crystal, space group, system, theory, result, measured
2H-AlCuO₂, No. 194, at 3 GPa, PET-OMat-S (machine-learned potential), cell volume per atom 10.0 Å³/atom, AlCuO2 (P63/mmc) at ambient pressure: volume = 9.99 Å³/atom (diffraction)
Ti3CN2, Immm, "-2.4% biaxial strain in the (001) plane, other dimensions held", PBE, mean NN distance 2.083 Å; shortest Ti nearest-neighbour distance 2.083 Å; distance from titanium to the furthest atom in its first coordination sphere 2.133 Å, -
In₈Te₄Se₃S, -, two-dimensional crystal, PBE0@PBE, calculated min. direct gap 2.442 eV, -
MnCoPtNi, No. 47, -, PET-OMat-S (machine-learned potential), incompressibility 119 GPa, -